First-principles data

Formula & Space group & System & Functional & Cell volume per atom [Å^3/atom] & experiment \\
\hline
MgZnO$_2$ & P3m1 & +0.5% biaxial strain in the (0001) plane & PW91 & 12.4 & - \\
Mo3P & I-42m & -2.25% uniaxial strain along [001] & PET-OMat-S (machine-learned potential) & 14.5 & unstrained Mo3P (I-42m): volume 14.46 Å³/atom (173 K, diffraction) \\
SrGa$_2$ (strontium digallide) & P6/mmm & - & PET-MAD-S 1.6 (machine-learned potential) & 25.4 & - \\
LiCoOSe & R3m & at 3 GPa & PET-OMat-S (machine-learned potential) & 12.1 & - \\
MoVS$_3$Te & Pmn2$_1$ & - & optB88-vdW & 20.1 & - \\
PbSiC$_2$ & R3m & - & GGA-PBEsol & 14.0 & - \\
Cs$_3$TlCl$_6$ & Fm$\bar{3}$m & - & GGA-PBE & 40.6 & - \\
wurtzite cadmium telluride & P6$_3$mc & - & Stillinger-Weber (force field) & 34.4 & CdTe (F-43m): volume 34.01 Å³/atom (diffraction) \\
PbCdSeTe & R3m & at 3 GPa & GGA-PBEsol & 26.1 & - \\
W2SSe2Te & P3m1 & P3m1 order with 9% unlike pairs & rev-vdW-DF2 & 21.0 & - \\
Ag$_3$In$_4$Sn & Pm & +1% uniaxial strain along [001] & MACE-MPA-0 (machine-learned potential) & 23.7 & - \\
MgCdAlGa$_3$O$_8$ & R3m & - & MACE-MPA-0 (machine-learned potential) & 11.1 & - \\
wurtzite indium(III) arsenide & P6$_3$mc & - & PBE+D3(BJ) & 28.6 & InAs (F-43m): volume 27.79 Å³/atom (diffraction) \\
FePtNi$_6$ & Pmm2 & -1% biaxial strain in the (001) plane & MACE-MPA-0 (machine-learned potential) & 11.6 & - \\
BaFe2HfO6 & R3 & -1.2% biaxial strain in the (0001) plane & PET-OMat-S+D3(BJ) (machine-learned potential) & 12.4 & - \\
rock-salt PbSe & Fm-3m & - & r²SCAN & 29.5 & volume 28.45 Å³/atom (120 K, diffraction) \\